First-principles data

orthorhombic Co2Sc2Se5 in Cmc21, #36 by r²SCAN+rVV10 -> formation energy -1.16 eV/atom
monoclinic PdB in P21/m, #11 by r2SCAN meta-GGA -> formation energy -0.15 eV/atom
tetragonal HfMnNiZn2Ge4 in P-4m2, #115 by r2SCAN meta-GGA -> largest local moment 3.29 μB, saturation magnetic polarisation Js 0.13 T, absolute spin polarisation at the Fermi level 13 %, min(E_non-FM) − EFM -49 meV per magnetic atom
rhombohedral Mn3WO6 in R-3, #148 by HSE06 hybrid DFT -> V/N 11.9 A^3/atom [experiment: volume 11.96 Å³/atom (diffraction)]
ScMo2(BO3)3 in P-3c1 by r²SCAN+U -> V/N 10.1 A^3/atom
Os3CuAl6 in P4/mmm, (001) surface, another cut by r2SCAN meta-GGA -> surface energy σ 1.92 J/m2
hexagonal CoAu2Te5 in P-6m2, #187 by r²SCAN+rVV10 -> crystallographic density Dx 8.60 g/cc, energy above the convex hull of competing phases 144 meV/atom, atomization energy per atom 3.12 eV/atom, DOS(EF) 0.52 per eV per atom
trigonal Al2ZrS5 in P-3m1, #164 by r²SCAN+rVV10 -> V/N 21.0 A^3/atom